{"compound": "LiMg2Mn3O8", "space_group": "R3m", "method": "MACE-MPA-0 (machine-learned potential)", "atomic volume [Å^3/atom]": 11}
{"compound": "HfZrO4", "space_group": "Pc", "method": "MACE-MPA-0+D3(BJ) (machine-learned potential)", "atomic volume [Å^3/atom]": 11}
{"compound": "Ti4InC2Sb", "space_group": "P-6m2", "method": "PET-MAD-S 1.6 (machine-learned potential)", "atomic volume [Å^3/atom]": 15}
{"compound": "AuCuSn2", "space_group": "P-3m1", "method": "PBEsol", "atomic volume [Å^3/atom]": 20}
{"compound": "PtPdGeSi", "space_group": "P2_1/m", "method": "SevenNet-0 (machine-learned potential)", "atomic volume [Å^3/atom]": 16}
{"compound": "ZrO2", "space_group": "Pca2_1", "method": "rigid-ion Morse (force field)", "atomic volume [Å^3/atom]": 11, "experimental value": "volume 11.28 Å³/atom (diffraction)"}
{"compound": "γ-LiAlO2", "method": "r2SCAN", "atomic volume [Å^3/atom]": 10, "experimental value": "volume 10.43 Å³/atom (345 K, diffraction)"}
{"compound": "Au2Ag7In2Sn", "space_group": "Amm2", "method": "PET-MAD-S 1.6 (machine-learned potential)", "atomic volume [Å^3/atom]": 19}
{"compound": "ThCr2Si2-type LaCo2P2", "method": "PET-OMat-S (machine-learned potential)", "atomic volume [Å^3/atom]": 16}
{"compound": "Sr4Hf2ZrTiO12", "space_group": "P4/m", "method": "PBE", "atomic volume [Å^3/atom]": 14}
{"compound": "SnSi3O8", "space_group": "C2", "method": "PW91", "atomic volume [Å^3/atom]": 15}
{"compound": "Ru2GeSi", "space_group": "P2_1", "method": "PBE", "atomic volume [Å^3/atom]": 14}
{"compound": "TiPtSi2", "space_group": "Pmn2_1", "method": "PBE", "atomic volume [Å^3/atom]": 15}
{"compound": "CoNiSi4", "space_group": "C2/m", "method": "PET-OMat-S (machine-learned potential)", "atomic volume [Å^3/atom]": 13}
{"compound": "Ti4HgPbC2", "space_group": "P-6m2", "method": "PBEsol", "atomic volume [Å^3/atom]": 15}
{"compound": "Bi2Sb2SeTe5", "space_group": "Pm", "method": "r2SCAN+D3(BJ)", "atomic volume [Å^3/atom]": 33}